Simulation summary

Compound & Symmetry & System & experiment & Method & Calculated smallest direct gap [eV] \\
\hline
ordered Mg$_{0.5}$Zn$_{0.5}$PtO$_{3}$ & R3 & - & - & r2SCANh & 2.230 \\
ordered Cs$_{0.25}$K$_{0.25}$Rb$_{0.5}$MgP & I4mm & ε$_{biax}$ = +2% in the (100) plane & - & GW (G₀W₀@r2SCAN) & 2.488 \\
GaAl5P6 & P-4m2 & - & - & DFT-PBEsol & 1.436 \\
tantalum pentoxide & Cmmm & - & Ta2O5 (Amm2): band gap = 4.0 eV (powder, diffuse reflectance) & DFT-HSE06 & 4.205 \\